Calculated properties

aluminium nitride, -4.5% axial strain in the [112̄0] direction by PBE → static dielectric constant 8.5 [expt.: unstrained AlN (P63mc): static permittivity = 8.9]
HfPtSn in F-43m, on the lattice of TiPtSn by PBE → static dielectric constant 18.8
Al8P7As in Cm by PBE → static dielectric constant 10.6
antifluorite disodium selenide, -2% axial strain in the [001] direction by PBE → static dielectric constant 7.2
wurtzite ZnTe in P63mc, +2.4% biaxial strain in the (0001) plane by PBE (remark: doubtful) → static dielectric constant 12.4 [expt.: unstrained ZnTe (F-43m): static permittivity = 9.86 (298 K)]
3R-moly disulfide, +0.5% (0001) biaxial strain by PBE+D3(BJ) → static dielectric constant 13.3 [expt.: unstrained MoS2 (2H, P63/mmc): static permittivity = 15.4 (in the basal plane, infrared reflectivity)]
lithium zinc thiophosphate in I4̄, -3% (001) biaxial strain by PBEsol → static dielectric constant 7.6
1T-hafnium(IV) sulfide, -1.5% (0001) biaxial strain by PBE+D3(BJ) → static dielectric constant 31.2 [expt.: unstrained HfS2 (CdI2 type, P-3m1): static permittivity = 23.1 (in the basal plane, 298 K, infrared reflectance)]
Cs2AgInCl6 double perovskite in Fm-3m, -1% uniaxial strain along [111] by PBEsol (remark: doubtful) → static dielectric constant 9.8
rocksalt lithium chloride by LDA → static dielectric constant 10.4 [expt.: static permittivity = 11.05 (static)]
perovskite barium zirconium trisulfide in Pnma, +3% (100) biaxial strain, out-of-plane dimension fixed by r²SCAN (remark: doubtful) → static dielectric constant 47.4 [expt.: unstrained BaZrS3 (distorted perovskite (GdFeO3 type), Pnma): static permittivity = 80 (single crystal, impedance spectroscopy)]
willemite-II trisilicon tetranitride, +1% (001) biaxial strain by PBE → static dielectric constant 9.5 [expt.: unstrained Si3N4 (phase not stated): static permittivity = 7 (298 K)]
antifluorite Rb2S in Fm-3m, at 3 GPa by PBE → static dielectric constant 5.5
magnesium metagermanate in R32, under 8 GPa by PBE → static dielectric constant 11.0 [expt.: MgGeO3 (Pbca) at ambient pressure: static permittivity = 6.8 (polycrystal, microwave dielectric measurement)]
Al₃PAs₂ in P3m1 by PBEsol → static dielectric constant 11.2
hafnium tin oxide (Hf₃SnO₈) in P4̄3m by PBEsol → static dielectric constant 34.3 [expt.: Hf3SnO8 (alloy, Pbcn): static permittivity = 13 (dielectric measurement)]
α-anhydrous beryllium sulfate, -2% axial strain in the [110] direction by PBEsol → static dielectric constant 4.4
potassium tellurate(IV) in P3̄, -3% (0001) biaxial strain by PBEsol → static dielectric constant 6.9
ordered Sn₀.₅Si₀.₅O₂ in C222₁ by PBE → static dielectric constant 5.3
ordered Al₀.₅Ga₀.₅As in P4̄m2, -0.8% (001) biaxial strain by PBEsol (remark: doubtful) → static dielectric constant 13.6
Mg₃SeTe₂ in P3m1, +0.5% (0001) biaxial strain by PBEsol → static dielectric constant 7.9
B4 magnesium selenide by PBE → static dielectric constant 7.4
ordered Ga₀.₅Al₀.₅N in R3m by PBE → static dielectric constant 9.6
hafnium tin oxide (HfSnO₄) in Cmmm, -0.8% (010) biaxial strain by PBEsol → static dielectric constant 16.5
MgCdSe2 in R3m, +0.5% biaxial strain in the (10-10) plane by PBE (remark: doubtful) → static dielectric constant 9.2
sodium lithium fluoride (NaLi₂F₃) in Immm, under 4.5 GPa by PBEsol → static dielectric constant 32.8
CdMgSSe in Pmm2 by PBEsol → static dielectric constant 8.4
aluminum lutetium oxide (AlLuO₃) in P3m1 by PBEsol → static dielectric constant 12.0 [expt.: AlLuO3 (orthorhombic, Pnma): static permittivity = 12 (film, accumulation capacitance)]
Th₂N₂Te in I4/mmm by PBEsol → static dielectric constant 30.9
magnesium sulfide (MgS₃) in P4̄2₁m by PBEsol → static dielectric constant 9.9
ordered Al₀.₇₅In₀.₂₅As in P4̄3m by PBE (remark: doubtful) → static dielectric constant 13.1
HfPbO4 in P-4m2, on the lattice of HfZrO4 by PBE (remark: doubtful) → static dielectric constant 44.7